DFT results

Task: estimate the GGA-PBE result for TlGaBi2 (space group P4/mmm).
Answer: average volume per atom 29.5 Å^3/atom

Q: What does GW (G0W0 from PBEsol) give for CuPt-ordered Ga0.5Al0.5As (space group #160)?
A: The calculated direct band gap is 1.439 eV.

Task: estimate the LDA result for a sheet of GaSe.
Answer: CBM depth below vacuum 3.77 eV

Q: What does GGA-PBE give for Ca2RbCsI6 (space group #123) (on the lattice of CsRbPb2I6)?
A: The calculated direct band gap is 3.841 eV.

Task: estimate the GGA-PBEsol result for a sheet of VOCl.
Answer: cell length a 3.275 Å, unit-cell parameter b 3.832 Å, average nearest-neighbor distance 2.079 Å, thickness between the outermost atoms 4.967 Å, smallest first-neighbour distance of chlorine 2.339 Å and longest Cl–X distance (X = first-shell neighbor) 2.339 Å

Task: estimate the rev-vdW-DF2 result for L12 Rh3Ta.
Answer: average volume per atom 14.6 Å^3/atom
When it is measured, the volume is 14.38 Å³/atom (diffraction).

Q: What does GGA-PBEsol give for GePb5 (space group #119) (at 1 GPa)?
A: The average volume per atom is 36.8 Å^3/atom.

Task: estimate the GGA-PBE result for TaSbO5 (space group Cmcm) (remark: doubtful: it includes the strain energy of another functional's geometry).
Answer: enthalpy of formation -1.88 eV per atom

Q: What does SevenNet-0 (machine-learned potential) give for TaScO4 (space group #14)?
A: The bulk modulus K is 166 GPa.

Q: What does GGA-PBE give for ordered Ta1.5Nb0.5O5 (space group #6) (+3% shear strain between [100] and [010])?
A: The calculated E_gap is 2.14 eV.

Q: What does GGA-PBEsol give for NbTaZrN3 (space group #38)?
A: The average volume per atom is 10.8 Å^3/atom.

Q: What does revPBE give for Hf3TiO8 (space group Immm) (+3% uniaxial strain along [100])?
A: The calculated E_gap is 2.52 eV.

Task: estimate the HSE06@PBE result for NaKH2Te2 (space group #6).
Answer: calculated direct band gap 2.907 eV

Q: What does LDA give for ScGdO3 (space group #156)?
A: The largest on-site spin moment is 6.873 Bohr magnetons.

Task: estimate the MACE-MPA-0 (machine-learned potential) result for ZnPd2Sr2 (space group #15) (remark: without LO-TO splitting).
Answer: highest Γ-point phonon frequency 158 1/cm

Task: estimate the GGA-PBE result for Os2ReYSi2 (space group #65).
Answer: ρ_calc 11.90 g cm⁻³, average nearest-neighbor distance 2.575 Å, cell length a 5.584 Å, unit-cell parameter b 9.268 Å, c-axis length 3.838 Å and average distance from the Os site to its 8 nearest neighbors 2.614 Å

Q: What does PET-OMat-S (machine-learned potential) give for InAg (space group #123) (+1% biaxial strain in the (100) plane, other dimensions held)?
A: The lowest Γ-point phonon frequency excluding acoustic modes (imaginary reported as negative) is 68.62 1/cm.

Q: What does PET-MAD-S 1.6 (machine-learned potential) give for TaNbC2 (space group P-6m2)?
A: The enthalpy of formation is -0.33 eV per atom.

Task: estimate the GGA-PBE result for Cu6TeSe5 (space group #156) (+1% biaxial strain in the (0001) plane).
Answer: cell length a 4.081 Å, c-axis length 17.82 Å, ρ_calc 5.838 g cm⁻³, average nearest-neighbor distance 2.430 Å, smallest first-neighbour distance of copper 2.375 Å and longest Cu–X distance (X = first-shell neighbor) 2.542 Å

Q: What does SCAN give for Ru2PbBaO6 (space group #44) (remark: doubtful: it includes the strain energy of another functional's geometry)?
A: The enthalpy of formation is -1.60 eV per atom.

Task: estimate the PET-OMat-S (machine-learned potential) result for AlZrN2 (space group #164).
Answer: enthalpy of formation -1.19 eV per atom

Q: What does r²SCAN give for FeMgCaH6 (space group #216)?
A: The bulk modulus K is 72 GPa.

Q: What does LDA give for SnTiZr2S8 (space group #10) (+1.5% uniaxial strain along [100])?
A: The average volume per atom is 20.4 Å^3/atom.

Q: What does B3LYP give for PbSiC2 (space group #186)?
A: The calculated direct band gap is 2.157 eV.

Q: What does PBE+U give for VCdAgO4 (space group #62)?
A: The average volume per atom is 14.1 Å^3/atom.
Measurements on VCdAgO4 (Pnma) find a volume of 13.29 Å³/atom (diffraction).

Task: estimate the LDA result for NbTa2CN2 (space group #38).
Answer: average volume per atom 11.2 Å^3/atom

Task: estimate the GGA-PBE result for Al5Cu3Co (space group #10) (at 2 GPa).
Answer: DOS within ~0.2 eV of E_F 0.428 states/eV per atom and spin polarisation in the vicinity of the Fermi level -11.23 %

Task: estimate the r²SCAN result for Sn8AuPd (space group #21) (+3% biaxial strain in the (100) plane) (remark: doubtful).
Answer: DOS within ~0.2 eV of E_F 0.394 states/eV per atom and energy difference ΔE with respect to the unstrained lattice 9.731 meV atom⁻¹

Q: What does PBE+D3 give for MgSiN2 (space group #160)?
A: The average volume per atom is 10.9 Å^3/atom.

Task: estimate the r²SCAN result for VTiPb2O6 (space group #123).
Answer: DOS within ~0.2 eV of E_F 0.190 states/eV per atom, spin polarisation in the vicinity of the Fermi level 99.99 % and largest on-site spin moment 1.040 Bohr magnetons

Q: What does GGA-PBE give for Ni5Ti3 (space group #229) (remark: doubtful: it includes the strain energy of another functional's geometry)?
A: The enthalpy of formation is -0.28 eV per atom.

Task: estimate the r²SCAN result for W3Ti2NbN6 (space group #156) (at 2.5 GPa).
Answer: DOS within ~0.4 eV of E_F 0.391 states/eV per atom